Calculated properties

With r2SCAN+rVV10, we obtain for triclinic RbPuSnBr<sub>6</sub> in No. 1 a volume of 33.9 Å³/atom. With r2SCAN+rVV10, we obtain for triclinic C<sub>14</sub>H<sub>15</sub>N<sub>3</sub>OS<sub>2</sub> in No. 2 a volume of 9.5 Å³/atom. Calculations on triclinic BaCoRuO<sub>5</sub> in No. 2 with r2SCAN+U yield a volume of 13.0 Å³/atom. With r²SCAN, we obtain for monoclinic Eu<sub>3</sub>(SeO<sub>3</sub>)<sub>2</sub>Cl<sub>2</sub> in No. 5 a volume of 18.4 Å³/atom. Calculations on rhombohedral Mn<sub>3</sub>Cr<sub>3</sub>Te<sub>8</sub> in No. 166 with r2SCAN+rVV10 yield a volume of 27.2 Å³/atom. With r2SCAN+rVV10, we obtain for triclinic C<sub>8</sub>H<sub>6</sub>O<sub>2</sub>N<sub>2</sub>S<sub>4</sub> in No. 2 a volume of 12.0 Å³/atom. Experiment gives it a volume of 12.81 Å³/atom (298 K, diffraction). With r2SCAN+U, we obtain for orthorhombic Ti<sub>2</sub>SnTaO<sub>8</sub> in No. 65 a volume of 11.3 Å³/atom. Calculations on tetragonal Rb<sub>2</sub>TlCaBr<sub>5</sub> in No. 123 with r2SCAN+rVV10 yield a volume of 39.5 Å³/atom.